## AuPdSb (gold palladium antimonide) (F-43m)
HSE06 results
remark: without LO-TO splitting
highest Γ-point phonon frequency: 156 cm-1

## LaAuO2 (lanthanum gold oxide) (R-3m)
r2SCAN results
remark: without LO-TO splitting
highest Γ-point phonon frequency: 638 cm-1

## Fe3GaAl2 intermetallic (P4/mmm), biaxially strained by -3.6% in the (001) plane, cell otherwise fixed
PBEsol results
remark: without LO-TO splitting
highest Γ-point phonon frequency: 393 cm-1

## Pt4Si (platinum silicide) (I4/m)
PBEsol results
remark: without LO-TO splitting
highest Γ-point phonon frequency: 322 cm-1

## NaGaH4 (sodium gallium hydride) (Cmcm)
PBEsol results
remark: without LO-TO splitting
highest Γ-point phonon frequency: 1849 cm-1

## Be2C3 (beryllium carbide) (Pnnm), uniaxial strain ∥ [010]: +3.6%
PBEsol results
remark: without LO-TO splitting
highest Γ-point phonon frequency: 1842 cm-1

## TiAg3 intermetallic (P6_3/mmc), biaxially strained by +2% in the (0001) plane, cell otherwise fixed
MACE-MPA-0 (machine-learned potential) results
remark: without LO-TO splitting
highest Γ-point phonon frequency: 177 cm-1

## wurtzite AlN (P63mc), -0.75% biaxial strain in the (11-20) plane
r2SCAN results
remark: without LO-TO splitting
highest Γ-point phonon frequency: 749 cm-1
lab value: AlN (F-43m): highest zone-centre phonon = 646 cm⁻¹ (film, infrared spectroscopic ellipsometry)

## SnSi5C6 (P-4m2)
r2SCAN results
remark: without LO-TO splitting
highest Γ-point phonon frequency: 914 cm-1

## ScAg2Ga intermetallic (P4/mmm)
PET-OMAD-S (machine-learned potential) results
remark: without LO-TO splitting
highest Γ-point phonon frequency: 217 cm-1

## ScZr2Al intermetallic (P4/mmm)
rVV10 results
remark: without LO-TO splitting
highest Γ-point phonon frequency: 243 cm-1

## K2CoF2Br2 (C2/m), biaxially strained by +2% in the (001) plane, cell otherwise fixed
CHGNet 0.3.0 (machine-learned potential) results
remark: without LO-TO splitting
highest Γ-point phonon frequency: 373 cm-1

## Pt2Si (platinum silicide) (I4/mmm)
PBEsol results
remark: without LO-TO splitting
highest Γ-point phonon frequency: 323 cm-1

## Al2Se5 (aluminum selenide) (I4/m), uniaxially strained by +2% along [100], zero transverse strain
r2SCAN results
remark: without LO-TO splitting
highest Γ-point phonon frequency: 415 cm-1

## Zr2Hf2CoIrSi4 (C222), on the lattice of Zr2Ta2CoIrSi4
r2SCAN results
remark: without LO-TO splitting
highest Γ-point phonon frequency: 564 cm-1

## Te (P3121), +1.5% shear strain between [0001] and [1-100]
r2SCAN results
remark: without LO-TO splitting
highest Γ-point phonon frequency: 144 cm-1
lab value: unstrained Te (crystalline tellurium, P3121): highest zone-centre phonon = 142 cm⁻¹ (Raman scattering)